When zinc metagermanate in Amm2 (uniaxial strain ε = +2% along [010]) is calculated with SevenNet-l3i5 (machine-learned potential), the volume is 15.0 Å³/atom.
When In₃Al₃N₂As₄ in P3m1 is calculated with PBEsol, the density of states within about 0.4 eV of the Fermi level is 0.114 states/eV per atom.
We ran HSE06 on NiCu₂Si in I4/mmm and found that its calculated band gap is 0.00 eV.
When BaCaAs₂ in P-6m2 (uniaxial strain ε = +2% along [1-100]) is calculated with HSE06, the calculated band gap is 0.53 eV.
When NiAs-type niobium monosulfide ((10-10) plane strained biaxially by +1.5%) is calculated with LDA, the volume is 15.3 Å³/atom. In the lab, unstrained NbS (P63/mmc) shows a volume of 15.42 Å³/atom (diffraction).
When GePbCSn in P-4m2 is calculated with r2SCAN, the density is 7.335 g/cm³, the mean distance to the nearest neighbour is 2.420 Å, the lattice constant a is 4.018 Å, the lattice constant c is 11.51 Å and the mean distance from the Pb site to its 2 nearest neighbours is 2.384 Å.
We ran PBEsol on Y₂W₂S₉ in P-1 and found that its bulk modulus is 49 GPa.
We ran HSE06 on InGa₅NPSb₄ in Pmm2 and found that its formation energy is -0.17 eV/atom.